Simulation summary

LDA gives B1 NaCl an isotropic Poisson ratio (VRH) of 0.265, an isotropic aggregate V$_P$ of 4.882 km s⁻¹, a polycrystalline shear wave velocity of 2.762 km s⁻¹ and a θ$_D$ from elastic constants of 333.4 K. In the lab, NaCl (Fm-3m) shows a Poisson's ratio of 0.252 (halite), a longitudinal speed of sound of 4.539 km/s (rock salt, 295 K, Hill average of measured single-crystal constants, ultrasonic pulse), a transverse speed of sound of 2.612 km/s (rock salt, 300 K, Hill average from single-crystal constants, ultrasonic pulse) and a Debye temperature of 281 K (298 K, calorimetric, room temperature fit).

LAK predicts that zincblende CdTe has an isotropic Poisson ratio (VRH) of 0.317, an isotropic aggregate V$_P$ of 3.239 km s⁻¹, a polycrystalline shear wave velocity of 1.676 km s⁻¹ and a θ$_D$ from elastic constants of 167.0 K. Experiment gives it a Poisson's ratio of 0.41 (zincblende), a longitudinal speed of sound of 3.08 km/s, a transverse speed of sound of 1.7 km/s (zincblende, 300 K) and a Debye temperature of 158 K (from elastic constants, from measured elastic constants).

PBE predicts that YTiO3 (Pm-3m) has an isotropic Poisson ratio (VRH) of 0.362, an isotropic aggregate V$_P$ of 7.121 km s⁻¹, a polycrystalline shear wave velocity of 3.312 km s⁻¹ and a θ$_D$ from elastic constants of 488.9 K.

PBE predicts that KRbCu2F6 (Fm-3m) has an isotropic Poisson ratio (VRH) of 0.305, an isotropic aggregate V$_P$ of 5.118 km s⁻¹, a polycrystalline shear wave velocity of 2.711 km s⁻¹ and a θ$_D$ from elastic constants of 374.0 K.

MS2 gives half-Heusler ZrPtSn an isotropic Poisson ratio (VRH) of 0.294, an isotropic aggregate V$_P$ of 4.840 km s⁻¹, a polycrystalline shear wave velocity of 2.613 km s⁻¹ and a θ$_D$ from elastic constants of 313.6 K.

PBEsol predicts that cubic AlN (F$\bar{4}$3m) has an isotropic Poisson ratio (VRH) of 0.253, an empirically predicted hardness H$_V$ of 18.05 GPa, an isotropic aggregate V$_P$ of 10.55 km s⁻¹, a polycrystalline shear wave velocity of 6.069 km s⁻¹ and a θ$_D$ from elastic constants of 916.8 K. Experiment gives AlN (P63mc) a Poisson's ratio of 0.24 (ceramic), a longitudinal speed of sound of 10.92 km/s (single crystal, average of measured single-crystal elastic constants) and a transverse speed of sound of 6280 m/s, or 6.28 km/s (ceramic). Experiment gives AlN (hexagonal, P63mc) a microindentation hardness of 12 GPa. Experiment gives AlN (wurtzite, P63mc) a Debye temperature of 1150 K.

LDA predicts that cubic InSb (F$\bar{4}$3m) (on the lattice of GaSb) has an isotropic Poisson ratio (VRH) of 0.415, an isotropic aggregate V$_P$ of 4.367 km s⁻¹, a polycrystalline shear wave velocity of 1.661 km s⁻¹ and a θ$_D$ from elastic constants of 184.3 K. In experiments on unstrained InSb (F-43m), the Poisson's ratio is 0.298 (isotropic average of measured elastic constants), the longitudinal speed of sound is 3.59 km/s (293 K), the transverse speed of sound is 1.91 km/s (293 K) and the Debye temperature is 203 K.

PBE predicts that B2 CoAl (on the lattice of CoFe) has an isotropic Poisson ratio (VRH) of 0.240, an isotropic aggregate V$_P$ of 7.452 km s⁻¹, a polycrystalline shear wave velocity of 4.359 km s⁻¹ and a θ$_D$ from elastic constants of 638.1 K. As measured, unstrained CoAl (Pm-3m) has a Debye temperature of 630 K (calorimetric, adiabatic low-temperature calorimetry).

PBEsol gives rock-salt InN (Fm-3m) (on the lattice of ZrN) an isotropic Poisson ratio (VRH) of 0.270, an isotropic aggregate V$_P$ of 6.761 km s⁻¹, a polycrystalline shear wave velocity of 3.797 km s⁻¹ and a θ$_D$ from elastic constants of 551.0 K. Experiment gives unstrained InN (wurtzite, P63mc) a Debye temperature of 660 K (calorimetric, calorimetry).

r2SCAN predicts that cubic HfAl$_2$ (Fd$\bar{3}$m) has an isotropic Poisson ratio (VRH) of 0.178, an isotropic aggregate V$_P$ of 5.995 km s⁻¹, a polycrystalline shear wave velocity of 3.753 km s⁻¹ and a θ$_D$ from elastic constants of 477.2 K.

optB88-vdW predicts that B2 NiAl (Pm-3m) has an isotropic Poisson ratio (VRH) of 0.303, an isotropic aggregate V$_P$ of 6.569 km s⁻¹, a polycrystalline shear wave velocity of 3.492 km s⁻¹ and a θ$_D$ from elastic constants of 503.6 K. In the lab, it shows a Poisson's ratio of 0.31 (CsCl type (B2)).

LDA gives vacancy-ordered double perovskite Cs$_2$SnCl$_6$ (Fm$\bar{3}$m) an isotropic Poisson ratio (VRH) of 0.283, an isotropic aggregate V$_P$ of 2.975 km s⁻¹, a polycrystalline shear wave velocity of 1.637 km s⁻¹ and a θ$_D$ from elastic constants of 179.8 K.

PBE+U predicts that cubic ordered Sn$_{0.5}$Si$_{0.5}$O$_2$ (F$\bar{4}$3m) has an isotropic Poisson ratio (VRH) of 0.403, an isotropic aggregate V$_P$ of 7.230 km s⁻¹, a polycrystalline shear wave velocity of 2.921 km s⁻¹ and a θ$_D$ from elastic constants of 347.4 K.

r2SCAN predicts that delta-NbN has an isotropic Poisson ratio (VRH) of 0.312, an isotropic aggregate V$_P$ of 7.853 km s⁻¹, a polycrystalline shear wave velocity of 4.101 km s⁻¹ and a θ$_D$ from elastic constants of 619.4 K. Measurements on it find a Poisson's ratio of 0.26 (sound velocity) and a Debye temperature of 363 K (calorimetric, heat capacity). Measurements on NbN (hexagonal epsilon-NbN, P63/mmc) find a longitudinal speed of sound of 8.77 km/s (ceramic, 300 K, ultrasonic interferometry) and a transverse speed of sound of 4.91 km/s (ceramic, 300 K, ultrasonic interferometry).

revPBE gives Au4NBr (P-43m) an isotropic Poisson ratio (VRH) of 0.468, an isotropic aggregate V$_P$ of 2.213 km s⁻¹, a polycrystalline shear wave velocity of 0.542 km s⁻¹ and a θ$_D$ from elastic constants of 63.23 K.

rSCAN gives cubic GaP an isotropic Poisson ratio (VRH) of 0.245, an empirically predicted hardness H$_V$ of 8.515 GPa, an isotropic aggregate V$_P$ of 6.406 km s⁻¹, a polycrystalline shear wave velocity of 3.722 km s⁻¹ and a θ$_D$ from elastic constants of 449.0 K. As measured, GaP (F-43m) has a Poisson's ratio of 0.31 (single crystal), a Knoop hardness of 964 kgf/mm² (zincblende), a longitudinal speed of sound of 6.32 km/s (298 K), a transverse speed of sound of 3.75 km/s and a Debye temperature of 450 K (zincblende).